Task: estimate the r²SCAN result for In2PAs (space group Pm) (+1% biaxial strain in the (100) plane).
Answer: lattice parameter a 7.301 angstrom, lattice constant b 4.291 angstrom, c 10.50 angstrom, mass density 5.083 g/cm3, average distance from each atom to its closest neighbor 2.588 angstrom and minimum first-shell coordination distance d_min of P 2.559 angstrom

Q: What does PET-OMat-S (machine-learned potential) give for CaCo2Si2 (space group I4/mmm)?
A: The average volume per atom is 15.0 Å³/atom.

Q: What does r²SCAN give for Sr4CdS5 (space group I4/m)?
A: The reciprocal of the direction-averaged inverse hole effective mass is 0.622 m_e.

Q: What does PBEsol give for chromium nickel germanide (CrNiGe) (space group P63/mmc) (remark: not the ground state)?
A: The net magnetization is 0.62 μB/atom.

Task: estimate the rev-vdW-DF2 result for C3Te2 (space group Cmce) (at 8 GPa).
Answer: average volume per atom 15.7 Å³/atom

Task: estimate the SevenNet-l3i5 (machine-learned potential) result for intermetallic Mo2WCo5Ni4 (space group Pmm2).
Answer: minimum optical phonon frequency ω_min at the Γ point (imaginary modes negative) 84.85 1/cm

Q: What does PET-OMat-S (machine-learned potential) give for Ta4V6SnSi (space group P-3m1)?
A: The bulk modulus is 181 GPa.

Task: estimate the PBEsol result for molybdenum vanadium silicide (MoVSi) (space group Pnma).
Answer: E_f -0.47 eV atom⁻¹

Q: What does r²SCAN50 give for titanium sulfide (TiS3) (space group P21/m) (+4.5% shear strain between [010] and [001])?
A: The calculated bandgap energy is 3.51 eV.
Experimentally, unstrained TiS3 (P21/m) has a band gap of 1.3 eV.

Task: estimate the PBEsol result for scandium indium sulfide (ScIn3S6) (space group R32) (R32 order with 50% unlike pairs).
Answer: energy relative to the R3 ordering 2.781 meV atom⁻¹

Q: What does TASK give for intermetallic MnFe4Pt3 (space group Pmm2) (remark: not the ground state)?
A: The calculated bandgap energy is 0.00 eV.

Q: What does HSE06+D3(BJ) give for C12H32N2Se9 (space group C2)?
A: The calculated minimum vertical band gap is 2.580 eV, the reciprocal of the direction-averaged inverse hole effective mass is 3.446 m_e, the shear modulus (VRH average) is 2.68 GPa, the E_VRH is 7.26 GPa and the Poisson's ratio (Hill) is 0.353.

Task: estimate the r²SCAN result for AlB3N4 (space group Amm2).
Answer: reciprocal of the direction-averaged inverse hole effective mass 1.140 m_e

Task: estimate the PBEsol result for intermetallic ZrIr2Au (space group P4/mmm) (+2% uniaxial strain along [001], other dimensions held).
Answer: density of electronic states g(E) within roughly 0.2 eV on either side of the Fermi level 0.779 states/eV per atom, average vF 3.304 10⁵ m/s, strain energy Es 6.739 meV atom⁻¹ and uniaxial tensile stress (negative in compression) 6.993 GPa

Task: estimate the optB88-vdW result for intermetallic VMnIrRh (space group Pmmm) (+4.5% biaxial strain in the (001) plane, other dimensions held) (remark: doubtful).
Answer: density of electronic states g(E) within roughly 0.2 eV on either side of the Fermi level 1.011 states/eV per atom, average vF 3.632 10⁵ m/s, spin polarization around the Fermi energy -31.46 % and largest local magnetic moment (spin contribution) 2.653 Bohr magnetons

Q: What does PET-OMat-S (machine-learned potential) give for indium aluminum antimonide (In4AlSb5) (space group Cm) (remark: without LO-TO splitting)?
A: The ω_max(Γ) is 281 1/cm.

Task: estimate the HSE06+D3(BJ) result for tantalum platinum selenide (TaPt3Se8) (space group C2/m) (at 8 GPa).
Answer: average volume per atom 18.3 Å³/atom

Q: What does HSE06+D3 give for MoH3F3 (space group R3m)?
A: The conduction-band effective mass is 2.59 m_e.

Q: What does PBEsol give for magnesium cadmium zinc telluride (Mg2CdZnTe4) (space group Cm) (-1.5% uniaxial strain along [001], other dimensions held)?
A: The conduction-band effective mass is 0.13 m_e.

Q: What does HSE06 give for AgCd2SbSe4 (space group Cm)?
A: The calculated minimum vertical band gap is 1.721 eV.

Q: What does r²SCAN+D3(BJ) give for C12H12N2Po2 (space group P-1) (remark: doubtful: the cell isn't fully relaxed)?
A: The average volume per atom is 11.6 Å³/atom.

Task: estimate the AM05+U result for half-Heusler LuNiSb (space group F-43m).
Answer: average volume per atom 19.2 Å³/atom
Experimentally, it has a volume of 20.04 Å³/atom (diffraction).

Q: What does r²SCAN give for niobium nickel silicide (NbNi6Si) (space group P4/mmm)?
A: The average volume per atom is 11.3 Å³/atom.

Q: What does PBEsol+D3(BJ) give for GeS2 (space group P41212)?
A: The conduction-band effective mass is 0.68 m_e.

Q: What does SevenNet-0+D3(BJ) (machine-learned potential) give for Kr (space group P63/mmc)?
A: The average volume per atom is 51.9 Å³/atom.

Q: What does PBEsol+D3(BJ) give for PbCd3S4 (space group Cm)?
A: The conduction-band effective mass is 0.42 m_e.

Task: estimate the HISS result for Co2ZnGa (space group I4/mmm).
Answer: calculated bandgap energy 0.00 eV

Q: What does r²SCAN give for sodium tantalum fluoride (Na3TaF8) (space group C2/c) (+2% biaxial strain in the (100) plane) (remark: doubtful)?
A: The conduction-band effective mass is 7.43 m_e.

Task: estimate the SevenNet-0 (machine-learned potential) result for SrAlGeH (space group P3m1) (+2% biaxial strain in the (10-10) plane, other dimensions held) (remark: without LO-TO splitting).
Answer: ω_max(Γ) 979 1/cm
When unstrained SrAlGeH (P3m1) is measured, the highest zone-centre phonon is 1250 cm⁻¹ (powder, infrared and inelastic neutron scattering).

Q: What does PBEsol give for intermetallic MnRu3Al2 (space group P4/mmm) (remark: not the ground state)?
A: The minimum optical phonon frequency ω_min at the Γ point (imaginary modes negative) is 135.6 1/cm.

Task: estimate the r²SCAN result for Mo3IrPtAl3 (space group P3) (P3 order with 58% unlike pairs).
Answer: E_f -0.27 eV atom⁻¹

Q: What does r²SCAN+rVV10 give for Sr4ZnCdSi4O2S12 (space group P-4)?
A: The average volume per atom is 22.6 Å³/atom.